FeB-type ZrGe, (210) facet, slab: large | DFT-r2SCAN | E_ad of H using r²SCAN -0.106 eV
MnSn2O6 [P42/mnm], neutral Mn vacancy, Mn-rich | r2SCAN+U | E_f 11.7 eV
orthorhombic UMoC2 [Pnma, No. 62], (110) facet | DFT-r2SCAN | surface energy σ 2.4 J m-2
skutterudite IrSb3 | DFT-HSE06 | computed band gap E_g 0.7 eV
rhombohedral SrNi2(AsO4)2 [R-3, No. 148] | derived from the filling of voids (a learned potential's choice of filling) | specific capacity Q at full Li insertion 108 mAh/g
monoclinic Cu2ZnGeTe2S2 [C2, No. 5] | a search for surface states (r2SCAN) (remark: a narrow gap among heavy atoms, without spin-orbit coupling) | computed energy depth to which empty surface states extend into the bandgap 0.00 eV | computed intrusion of filled surface bands into the bulk gap 0.00 eV | computed portion of the bandgap spanned by surface states 0.00 eV
monoclinic ScGaO3 [C2/m, No. 12] | DFT-r2SCAN | computed band gap E_g 4.2 eV
Sb2Se2S [Pnma] | r2SCAN+rVV10 | mean atomic volume 27 Å^3/atom
orthorhombic La2CoSn4 [Amm2, No. 38] | DFT-r2SCAN | crystal density 7.25 g/cc | signed distance to the hull of all other phases (positive above) 6 meV per atom | E_coh 4.28 eV/atom | electronic density of states at the Fermi level N(E_F) 0.40 per eV per atom
hexagonal SrPd3Cu2 [P6/mmm, No. 191] | DFT-r2SCAN | {0001} Wulff area fraction 4.2 %
triclinic Pb7CuZr8O24 [P1, No. 1] | B3LYP | crystal density 7.23 g/cc | signed distance to the hull of all other phases (positive above) 59 meV per atom
rhombohedral Mn3Nb(PO4)6 [R3, No. 146] | DFT-r2SCAN | Wulff shape elongation 1.08 | equilibrium crystal shape (ECS) flatness 1 | percentage of total facet area from the dominant form in the equilibrium morphology 100 % | average surface energy of the equilibrium crystal shape 0.681 J m-2 | formation energy at a particle size of 5 nm -2.156 eV/atom | equilibrium crystal shape (ECS) sphericity Ψ 0.81
tetragonal NaAgIn2Se4 [I-4, No. 82] | DFT-r2SCAN | crystal density 4.79 g/cc | signed distance to the hull of all other phases (positive above) 14 meV per atom | E_coh 3.12 eV/atom
orthorhombic SrCa2WN4 [Pbca, No. 61], Na incorporated on the Ca sublattice | r2SCAN, against HSE06's band edges | E_C − E_D 3.10 eV | deepest defect transition level, from the nearer of the VBM and CBM 0.64 eV | acceptor transition level of the dopant relative to the valence-band maximum 0.64 eV
Zn4TeSe2S [I-42m], (110) surface | HSE06, as a correction to r2SCAN+rVV10 | ionisation potential at the HSE06 level 6.12 eV | electron affinity χ calculated with HSE06 3.60 eV
tetragonal Cu3AsS4 | DFT-HSE06 | mean atomic volume 18 Å^3/atom; vs measured: Cu3AsS4 (Pmn21): volume 18.46 Å³/atom (diffraction)